Calculated properties

Formula & Space group & System & experiment & Functional & Remark & Result \\
\hline
cobalt nickel silicide (CoNi$_5$Si$_3$) & #119 & - & - & DFT-PBEsol & - & mass per unit volume 6.727 g/cm^3; mean nearest-neighbor separation 2.260 Å; a-axis lattice constant 3.710 Å; c lattice constant 15.66 Å; first-shell ⟨d⟩ at the Ni site 2.462 Å \\
Y-Ir-Al compound YIrAl & #189 & with the lattice vectors of UIrAl & - & DFT-PBEsol & - & mean density of states in a window of roughly ±0.2 eV centred on E$_F$ 0.750 states/eV per atom \\
rubidium thallium zinc arsenide (RbTlZn$_2$As$_2$) & #164 & - & - & DFT (LDA) & doubtful: it includes the strain energy of another functional's geometry & ΔH$_f$ -0.23 eV/atom \\
K2Li2HfS4 & C2/m & +2.25% shear strain between [010] and [001] & - & DFT-HSE06 & - & mean nearest-neighbor separation 2.562 Å; distance from sulfur to the closest atom in its first coordination shell 2.335 Å; longest S–X distance (X = first-shell neighbor) 2.610 Å \\
Mn-Rh-Bi compound Mn$_2$Rh$_3$Bi & #164 & - & - & DFT-PBEsol & - & volume 15.2 Å3/atom \\
Al$_6$GaP$_4$As$_3$ & #160 & - & - & SCAN+rVV10 & - & computed energy band gap 1.32 eV \\
Li-Zr-Ni-In compound LiZrNiIn & #93 & - & - & optB86b-vdW & doubtful: it includes the strain energy of another functional's geometry & ΔH$_f$ -0.19 eV/atom \\
C$_7$H$_5$IO$_2$ & #4 & at p = 3 GPa & - & HSE06+D3(BJ) & doubtful & electron band mass 3.22 m0 \\
FeRh2Te4 & P-1 & - & - & PET-OMat-S (machine-learned potential) & - & volume 22.6 Å3/atom \\
BaCo2Si & Pmmn & - & - & DFT-r2SCAN & - & computed energy band gap 0.00 eV \\
MgRhF6 & P3 & - & - & DFT-PBEsol & - & mean density of states in a window of roughly ±0.4 eV centred on E$_F$ 0.625 states/eV per atom; spin polarisation near the Fermi level -46.96 %; largest on-site spin moment 0.680 μ_B; relative energy vs. R$\bar{3}$ ordering 58.74 meV atom⁻¹ \\
lithium barium chromium oxide (Li$_2$BaCrO$_4$) & #121 & AFM ↑↓↑↓ & - & r2SCAN+SOC & - & computed energy band gap 1.77 eV \\
scheelite-type KTcO$_4$ & - & under biaxial strain of -1.6% in the (001) plane & - & DFT-PBEsol & - & E$_{strained}$ − E$_{unstrained}$ 1.468 meV atom⁻¹; average in-plane stress (tensile positive) -0.686 GPa \\
Pd-Au-Ag-Sn compound Pd$_2$AuAgSn$_4$ & #164 & +1.5% uniaxial deformation along [0001] & - & DFT-PBEsol & - & mean density of states in a window of roughly ±0.2 eV centred on E$_F$ 0.357 states/eV per atom; uniaxial stress (+ tensile, − compressive) 1.329 GPa \\
MnSn2O2Cl2 & C2/m & spins parallel & - & r2SCAN+rVV10 & - & largest on-site spin moment 4.492 μ_B \\
γ′-TiCo$_3$ & - & +0.8% uniaxial deformation along [111] & unstrained TiCo3 (Pm-3m): volume = 11.38 Å³/atom (diffraction) & DFT-r2SCAN & doubtful & volume 11.6 Å3/atom \\
potassium cadmium hydride (K$_2$CdH$_4$) & #139 & with the lattice vectors of K$_2$MgH$_4$ & - & DFT-PBEsol & - & computed energy band gap 0.89 eV \\
La$_2$Ni$_2$SnSiP$_2$ & #99 & - & - & PET-OMat-S (machine-learned potential) & - & lowest Γ-point phonon frequency excluding acoustic modes (imaginary reported as negative) 56.58 cm^-1 \\
molybdenum niobium arsenide (MoNbAs$_3$) & #12 & - & - & DFT-PBEsol & - & θ$_D$ from elastic constants 366.1 K \\
indium aluminum arsenide (In$_3$Al$_2$As$_5$) & #160 & - & - & PET-OMat-S (machine-learned potential) & - & ΔH$_f$ -0.31 eV/atom \\
Hf2Sn2S5Se3 & P3m1 & - & - & r2SCAN+D3(BJ) & - & ΔH$_f$ -1.13 eV/atom \\
zirconium nickel arsenide (ZrNiAs) & #63 & +1.6% equibiaxial strain in (001), other strain components zero & - & r2SCAN+D3(BJ) & - & mean nearest-neighbor separation 2.422 Å; distance from arsenic to the closest atom in its first coordination shell 2.241 Å; longest As–X distance (X = first-shell neighbor) 2.241 Å \\
CAsF5N2OTe2 & P21/c & - & - & HISS & - & computed energy band gap 2.36 eV \\
CoB4O7 & Cmcm & no spin & - & DFT-HSE06 & - & computed energy band gap 0.00 eV \\